ZrSSe [P3m1], -1.2% uniaxial strain along [11-20]; PET-OMAD-S+D3(BJ) (machine-learned potential) (remark: without LO-TO splitting); top zone-centre optical mode: 326 cm⁻¹
HgZnTe$_2$ [R3m]; PBEsol (remark: without LO-TO splitting); top zone-centre optical mode: 173 cm⁻¹
GaAl$_7$As$_8$ [P-4m2]; PBEsol (remark: without LO-TO splitting); top zone-centre optical mode: 378 cm⁻¹
Si2GeN4 [P1], -0.5% uniaxial strain along [010]; r2SCAN (remark: without LO-TO splitting); top zone-centre optical mode: 1024 cm⁻¹
orthorhombic barium titanate, (001) biaxial strain, ε = -2.4%; PBEsol (remark: without LO-TO splitting); top zone-centre optical mode: 543 cm⁻¹; vs measured: unstrained BaTiO3 (Amm2): highest zone-centre phonon = 532 cm⁻¹ (Raman scattering)
MoP [P-6m2]; MACE-MPA-0 (machine-learned potential) (remark: without LO-TO splitting); top zone-centre optical mode: 229 cm⁻¹; vs measured: highest zone-centre phonon = 409 cm⁻¹ (single crystal, Raman at room temperature)
CdTiO$_2$S [P4/mmm]; MACE-MPA-0 (machine-learned potential) (remark: without LO-TO splitting); top zone-centre optical mode: 438 cm⁻¹
KLiTe$_2$ [P6$_3$/mmc], at 6 GPa; r2SCAN (remark: without LO-TO splitting); top zone-centre optical mode: 257 cm⁻¹
lead magnesium niobate (Pb$_3$MgNb$_2$O$_9$) [P-3m1]; PBE (remark: without LO-TO splitting); top zone-centre optical mode: 795 cm⁻¹
SnSi5 [P3m1], -1.2% biaxial strain in the (0001) plane; r2SCAN (remark: without LO-TO splitting); top zone-centre optical mode: 498 cm⁻¹
L10 NiFe, at 6 GPa; MACE-MPA-0 (machine-learned potential) (remark: without LO-TO splitting); top zone-centre optical mode: 270 cm⁻¹
tetragonal diplatinum silicide, +1% (001) biaxial strain, out-of-plane dimension fixed; PET-OMAD-S (machine-learned potential) (remark: without LO-TO splitting); top zone-centre optical mode: 313 cm⁻¹
SrPbHfTiO6 [Pmmm]; PBE (remark: without LO-TO splitting); top zone-centre optical mode: 784 cm⁻¹
Zr3Nb2C5 [I4/mmm]; PET-MAD-S 1.6 (machine-learned potential) (remark: without LO-TO splitting); top zone-centre optical mode: 617 cm⁻¹
HZO (HfZrO$_4$) [C2/m], at the lattice parameters of HfTiO$_4$; SevenNet-0 (machine-learned potential) (remark: without LO-TO splitting); top zone-centre optical mode: 906 cm⁻¹
B2 AuCd; PET-OMat-S (machine-learned potential) (remark: without LO-TO splitting); top zone-centre optical mode: 109 cm⁻¹
IrCo3 [Pm-3m], on the lattice of TaCo3; r2SCAN (remark: doubtful; without LO-TO splitting); top zone-centre optical mode: 249 cm⁻¹
ReMoO$_6$ [P4/mbm]; PET-OMat-S (machine-learned potential) (remark: without LO-TO splitting); top zone-centre optical mode: 1009 cm⁻¹
LiCu2 [P-3m1]; PET-OMAD-S (machine-learned potential) (remark: without LO-TO splitting); top zone-centre optical mode: 402 cm⁻¹
Ti$_2$CdPb [Pmmm], (001) biaxial strain, ε = -1.5%; WC (remark: without LO-TO splitting); top zone-centre optical mode: 240 cm⁻¹
InS [I4/mcm]; PET-OMAD-S (machine-learned potential) (remark: without LO-TO splitting); top zone-centre optical mode: 330 cm⁻¹; vs measured: InS (Pnnm): highest zone-centre phonon = 317.6 cm⁻¹ (single crystal, 300 K, Raman scattering)
H4MgZnO4 [C2/m], +1.5% uniaxial strain along [010]; PET-OMat-S+D3(BJ) (machine-learned potential) (remark: without LO-TO splitting); top zone-centre optical mode: 3742 cm⁻¹
SnGeSe$_2$ [R-3m], +3.6% strain along the [11-20] axis, no transverse cell relaxation; PET-OMat-S (machine-learned potential) (remark: without LO-TO splitting); top zone-centre optical mode: 146 cm⁻¹
Hg5S4Se [I-4m2]; PBEsol (remark: without LO-TO splitting); top zone-centre optical mode: 264 cm⁻¹